{"compound": "defect chalcopyrite Ga2HgS4", "method": "PET-MAD-S 1.6+D3(BJ) (machine-learned potential)", "atomic volume [Å^3/atom]": 22, "experimental value": "volume = 22.21 Å³/atom (diffraction)"}